Simulation summary

Sr2PbTiO6 (P4mm)
functional: DFT (PBE)
electron effective mass: 0.32 mₑ

CdHgSe2 (P-4m2)
functional: RPBE
volume: 31.5 Å3/atom

lithium lanthanum antimonide (LiLaSb$_2$) (P4/nmm), -2.25% biaxial strain in the (001) plane
functional: DFT (PBEsol)
strain component in the direction normal to (001): 2.989 %

InB$_7$N$_8$ (Cm)
functional: PBE+D3(BJ)
formation energy: -0.88 eV atom⁻¹

iron vanadate-II
functional: PBE+U
volume: 12.5 Å3/atom
observed: volume 11.86 Å³/atom (diffraction)

SiC$_3$O$_8$ (P3m1)
functional: DFT (PBE)
electron effective mass: 0.80 mₑ

Al3As2Sb (P3m1)
functional: PBE+D3
remark: doubtful: it includes the strain energy of another functional's geometry
formation energy: -0.34 eV atom⁻¹

Cd2TiSnO6 (R3)
functional: DFT (PBEsol)
theoretical band-gap energy: 2.13 eV

thenardite (sodium sulfate)
functional: r2SCAN meta-GGA
remark: doubtful
harmonic average of the effective mass of holes over crystal directions: 4.180 mₑ

Fe4Nb4Si7 (I4/mmm)
functional: DFT (PBE)
a-axis lattice constant: 12.63 Å
c-axis lattice parameter: 4.986 Å
observed: a = 12.652, c = 4.981 Å (Zr4Co4Ge7 type)

zirconium tin selenide (ZrSnSe$_4$), isolated sheet
functional: SCAN
formation energy: -0.86 eV atom⁻¹

PbZnSSe (Pmm2)
functional: PET-OMAD-S (machine-learned potential)
volume: 25.0 Å3/atom

lithium yttrium indium phosphide (LiYInP$_2$) (Pmmm)
functional: DFT (PBEsol)
remark: without LO-TO splitting
highest phonon wavenumber at q = 0 (without LO–TO splitting): 408 cm^-1

lead germanide (PbGe) (I$\bar{4}$m2)
functional: MACE-MPA-0 (machine-learned potential)
volume: 26.2 Å3/atom

MgGeO3 (P4mm), at 0.5 GPa
functional: DFT-LDA
remark: doubtful
harmonic average of the effective mass of holes over crystal directions: 1.143 mₑ

ruthenium cobalt palladium silicide (Ru$_2$Co$_2$PdSi$_{10}$) (R3m)
functional: MACE-MPA-0 (machine-learned potential)
remark: without LO-TO splitting
highest phonon wavenumber at q = 0 (without LO–TO splitting): 357 cm^-1